PBE gives zinc-blende AlAs (space group F-43m) (-0.75% biaxial strain in the (001) plane) a minimum optical phonon frequency ω_min at the Γ point (imaginary modes negative) of 348.7 cm^-1 and an ε∞ (isotropic average) of 9.511. Experimentally, unstrained AlAs (F-43m) has an electronic permittivity of 8.16. BLYP predicts that L10 NiFe (space group P4/mmm) has a net magnetic moment μ of 1.6 μB/atom. Measurements on NiFe (alloy, Fm-3m) find a saturation moment per atom of 1.64 μB (magnetic induction). LDA gives TaWMoSi6 (space group Cm, #8) (applied [100]–[010] shear of +1.5%) a density of electronic states g(E) within roughly 0.2 eV on either side of the Fermi level of 0.244 states/eV per atom, a strain energy Es of 2.024 meV/atom and a shearing stress (τ) of 3.210 GPa. LDA predicts that IrCuAs2I2 (space group P21/c) (at 2 GPa) has a volume of 20 Å3/atom. PET-OMAD-S+D3(BJ) (machine-learned potential) gives Sn3Ge3N8 (space group P-6, #174) a ΔEf of 0.0 eV per atom. r²SCAN gives Ba2Bi2O5 (space group P21/c, #14) (-2.4% equibiaxial strain in (001)) a half-trace of the in-plane stress tensor (compression negative) of -2.896 GPa. r2SCAN+rVV10 predicts that PbCdSe2 (space group Cm, #8) (with the lattice vectors of PbZnSe2) has a directional harmonic mean hole mass ⟨1/mh*⟩⁻¹ of 0.257 m0. PBEsol gives Ba2YNbO6 (space group P4/mmm, #123) a calculated direct gap Eg,dir of 2.101 eV. When Ba2YNbO6 (Fm-3m) is measured, the band gap is 3.8 eV (powder, diffuse reflectance). rev-vdW-DF2 predicts that CuSnO2 (space group P4mm, #99) has a volume of 16 Å3/atom. PBEsol predicts that In2O2Te (space group I4/mmm, #139) (with the lattice vectors of Bi2O2Te) has a density of electronic states g(E) within roughly 0.2 eV on either side of the Fermi level of 0.411 states/eV per atom. WC predicts that Sr2N (space group R-3m, #166) (uniaxial [0001] strain of +2.4%, laterally clamped) (remark: without LO-TO splitting) has an ω_max(Γ) of 370 cm^-1. SevenNet-0 (machine-learned potential) gives PbSnZr2O6 (space group P4/mmm, #123) a ΔEf of -2.4 eV per atom. PBE gives Ruddlesden–Popper Li2SrTa2O7 (space group I4/mmm, #139) a unit cell dimension a of 3.968 Å, a c lattice constant of 18.48 Å, a ρ of 6.570 g/cm3 and a mean distance to the closest neighbouring atom of 2.045 Å. When Li2SrTa2O7 (I4/mmm) is measured, a = 3.95, c = 18.2 Å (diffraction). PET-OMat-S (machine-learned potential) gives GaSc3N4 (space group P4/mmm) a stiffness matrix element C44 of 145.9 GPa, a νH of 0.213, an isotropic aggregate VP of 8.752 km s⁻¹, a transverse sound velocity vt of the polycrystalline aggregate of 5.286 km s⁻¹ and an elastic-constant Debye temperature TD of 777.8 K. PBE+D3(BJ) predicts that LiAgS (space group F-43m, #216) has a minimum optical phonon frequency ω_min at the Γ point (imaginary modes negative) of 165.1 cm^-1. WC gives fcc Pd a density of electronic states g(E) within roughly 0.2 eV on either side of the Fermi level of 2.106 states/eV per atom and a mean carrier speed at the Fermi energy of 2.992 10⁵ m/s.